| formula | symmetry | system | functional | remark | result | experiment |
|---|---|---|---|---|---|---|
| Pt-Sn compound Pt₇Sn | Fm3̄m | - | optB88-vdW | - | density of states N(E) averaged over approximately EF ± 0.4 eV 0.982 states/eV per atom | - |
| cesium palladium telluride Cs₂PdTe₂ | Immm | (010)-oriented surface, slab thickness = 12.3 Å | HSEsol+SOC | - | theoretical Eg 0.6 eV | - |
| Co₅B₂Si | Fmmm | neutral boron on the cobalt site (4-fold site), 32-atom simulation cell | HSE06 | - | density of states N(E) averaged over approximately EF ± 0.4 eV 0.188 states/eV per atom; spin polarization P close to the Fermi level 0.52 %; total spin magnetic moment of the cell 23.78 Bohr magnetons; highest spin moment of any atom 1.733 Bohr magnetons | - |
| tantalum palladium nickel telluride TaPdNiTe₃ | - | neutral vacant tellurium site (next to 3 Pd and 1 Ta) in a sheet, 36-atom simulation cell | r2SCAN | - | density of states N(E) averaged over approximately EF ± 0.4 eV 0.379 states/eV per atom | - |
| La-Pd-Ga-Al compound LaPdGaAl₂ | Imm2 | (100)-oriented surface, slab thickness = 8.6 Å | LDA | doubtful: it includes the strain energy of another functional's geometry | γ_surf 1.4 J m⁻² | - |
| Sc3SiN | P4/mbm | (100) surface, 12.1 Å film | HSE06 | - | density of states N(E) averaged over approximately EF ± 0.2 eV 0.610 states/eV per atom | - |
| NbZnGa | P4/nmm | - | PBEsol | - | ΔHf -0.2 eV atom⁻¹ | - |
| manganese disilicide | - | film with its surfaces parallel to the (001) planes, ~15 Å thick, outermost Si replaced by Ge | HSEsol | - | theoretical Eg 0.0 eV | - |
| aluminum vanadium oxide Al₂VO₅ | Cmcm | (010)-oriented surface, slab thickness = 9.3 Å | r²SCAN+D3(BJ)-ATM | doubtful: it includes the strain energy of another functional's geometry | γ_surf 1.3 J m⁻² | - |
| magnesium cobalt rhodium silicide Mg₄Co₃RhSi₂ | Amm2 | - | PBEsol | - | density of states N(E) averaged over approximately EF ± 0.4 eV 0.552 states/eV per atom; mixing energy relative to Mg₂Co₂Si and Mg₂Rh₂Si in the P4/mbm structure 7.031 meV per atom | - |
| vacancy-ordered double perovskite K₂RuBr₆ | - | chlorine atom occupying a bromine lattice site, 1-in-24 replacement | LDA | doubtful: it includes the strain energy of another functional's geometry | substitution energy E_sub -0.1 eV | - |
| Y-Zn-Sn compound YZnSn₂ | - | film with its surfaces parallel to the (100) planes, ~9 Å thick, outermost Sn replaced by In | PBEsol | - | avg. NN distance rNN 2.947 Å; z_max − z_min of the atomic positions 7.080 Å; separation between a replacement atom and the closest atom in the rest of the thin film 2.991 Å | - |
| CaPdCuGa2 | I-4m2 | - | LDA | - | cell volume per atom 17 A^3/atom | - |
| Pd-Bi compound Pd₂Bi | P6̄2m | (101̄0)-oriented surface, slab thickness = 20.0 Å | HSEsol | doubtful: it includes the strain energy of another functional's geometry | γ_surf 1.0 J m⁻² | - |
| ordered Si₀.₅Ge₀.₂₅Sn₀.₂₅ | Imm2 | antimony atom occupying a tin lattice site, 1-in-8 replacement | r2SCAN | - | a-axis lattice constant 4.088 Å; lattice parameter b 13.42 Å; c-axis lattice parameter 7.063 Å; mean dopant-site bond length (CN = 4) 2.655 Å; relative change in volume per atom 0.222 % | - |
| hafnium niobium nitride Hf₅NbN₆ | P6̄m2 | neutral hydrogen in an interstitial position, 48-atom simulation cell, with respect to the elemental phases | r²SCAN+SOC | doubtful: it includes the strain energy of another functional's geometry | E_f 0.3 eV | - |
| manganese chromium oxide MnCr₂O₈ | P3̄ | two-dimensional crystal, thickness 1 layer | rVV10 | - | ionization potential (IP) 8.5 eV | - |
| Ta-Nb-Ir-Al compound Ta₃NbIr₂Al₆ | P3m1 | - | BEEF-vdW | - | density of states N(E) averaged over approximately EF ± 0.4 eV 0.550 states/eV per atom; mixing energy relative to Ta₂IrAl₃ and Nb₂IrAl₃ in the P63/mmc structure 0.754 meV per atom | - |
| ordered Cd₀.₅Hg₀.₅Te | P3m1 | zinc atom occupying a mercury lattice site (site 2 of 2), 1-in-8 replacement | HSE06 | doubtful: it includes the strain energy of another functional's geometry | substitution energy E_sub -0.6 eV | - |
| Mg-Cu compound MgCu₅ | C2/m | (100)-oriented surface, slab thickness = 7.8 Å | r2SCAN | - | density of states N(E) averaged over approximately EF ± 0.2 eV 0.302 states/eV per atom | - |
| magnesium titanium tantalum oxide MgTiTa₂O₈ | C2 | neutral vacant oxygen site (next to 2 Ta and 1 Ti), 48-atom simulation cell, with respect to the elemental phases | PBEsol | - | E_f 5.4 eV | - |
| delafossite ScCuO₂ | R3̄m | - | r²SCAN+D3(BJ)-ATM | - | cell volume per atom 13 A^3/atom | volume 12.75 Å³/atom (diffraction) |
| Y₃AsS₂ | P3̄m1 | - | PBEsol | - | incompressibility 95 GPa | - |
| CdHg₄S₂Se₃ (100) | Imm2 | slab thickness = 8.5 Å | r2SCAN | - | avg. NN distance rNN 2.551 Å; height difference between the highest and lowest nuclei in the film 7.199 Å; separation of the closest pair of atoms 2.489 Å | - |
| Au-Al compound Au₄Al | I4/m | (101)-oriented surface, slab thickness = 11.6 Å | r²SCAN+SOC | doubtful: it includes the strain energy of another functional's geometry | γ_surf 1.1 J m⁻² | - |
| Mg2Zn3Ga4 | Fmmm | (110) surface, 4.4 Å film | BEEF-vdW | doubtful: the cells may differ in a second way, such as a distortion that only some of them made, so their differences needn't come from the stated change | workfunction 4.2 eV | - |
| Mg-Zn-Sn compound Mg₃Zn₈Sn | P3m1 | neutral vacant zinc site (site 3 of 4), 36-atom simulation cell | r2SCAN | - | mean radial displacement of the defect's first coordination shell (positive outward) -0.084 Å; maximum host-atom displacement Δr_max 0.155 Å | - |
| Ti-Cu-Ga compound Ti₃CuGa₃ | C2/m | (001)-oriented surface, slab thickness = 13.4 Å | HSE06 | doubtful: it includes the strain energy of another functional's geometry | γ_surf 1.8 J m⁻² | - |
| Zr3Pd5 | P4/mmm | - | r2SCAN | - | density of states N(E) averaged over approximately EF ± 0.2 eV 0.502 states/eV per atom | - |
| CrB-type strontium monogermanide | Cmcm | calcium atom occupying a strontium lattice site, 1-in-16 replacement | r2SCAN | - | substitution energy E_sub 0.0 eV | - |
| Zr₇C₂N₅ | P1̄ | - | r²SCAN+D3(BJ) | - | density of states N(E) averaged over approximately EF ± 0.4 eV 0.287 states/eV per atom | - |
| Mg-Cu-In compound MgCu₂In | - | film with its surfaces parallel to the (110) planes, ~11 Å thick, outermost Cu replaced by Ag | HSE06 | doubtful | workfunction 4.3 eV | - |